{"formula": "Pb2SnTiO6", "sg": "P4/mmm, tetragonal", "xc": "GGA-PBE", "volume [Å³/atom]": 13.2}
{"formula": "Sc5In2N7", "sg": "R-3m", "xc": "PET-OMat-S (machine-learned potential)", "volume [Å³/atom]": 11.9}
{"formula": "cubic perovskite PbSnO3", "xc": "AM05", "volume [Å³/atom]": 13.5, "experimental value": "PbSnO3 (Fd-3m): volume 15.39 Å³/atom (diffraction)"}
{"formula": "HfNb3O8", "sg": "Immm, orthorhombic", "xc": "r²SCAN", "volume [Å³/atom]": 12.0}
{"formula": "ordered Zr0.25Ti0.75Si2", "sg": "C222, orthorhombic", "case": "+1.5% (001) biaxial strain", "xc": "GGA-PBE", "volume [Å³/atom]": 15.2}
{"formula": "cubic BaZrO3", "sg": "Pm-3m, cubic", "xc": "GGA-PBEsol", "volume [Å³/atom]": 14.7, "experimental value": "volume 14.73 Å³/atom (diffraction)"}
{"formula": "NiSi2", "sg": "I4/mcm, tetragonal", "case": "+0.8% (001) biaxial strain", "xc": "r²SCAN", "volume [Å³/atom]": 12.3, "experimental value": "unstrained NiSi2 (Fm-3m): volume 13.17 Å³/atom (diffraction)"}
{"formula": "Ba2SrTi3O9", "sg": "P4/mmm, tetragonal", "xc": "r²SCAN", "volume [Å³/atom]": 12.5}
{"formula": "tetragonal WSi2", "sg": "I4/mmm", "case": "-0.75% uniaxial strain along [100]", "xc": "WC", "volume [Å³/atom]": 13.4, "experimental value": "unstrained WSi2 (I4/mmm): volume 13.48 Å³/atom (diffraction)"}
{"formula": "TiTaSi2", "sg": "P-6m2, hexagonal", "case": "-2.4% (010) biaxial strain", "xc": "DFT-LDA", "volume [Å³/atom]": 14.9}
{"formula": "Si7C", "sg": "P3m1, trigonal", "case": "+0.8% [11-20] uniaxial strain", "xc": "GGA-PBE", "volume [Å³/atom]": 18.0}
{"formula": "rock-salt NaI", "xc": "DFT-LDA", "volume [Å³/atom]": 31.1, "experimental value": "volume 33.90 Å³/atom (diffraction)"}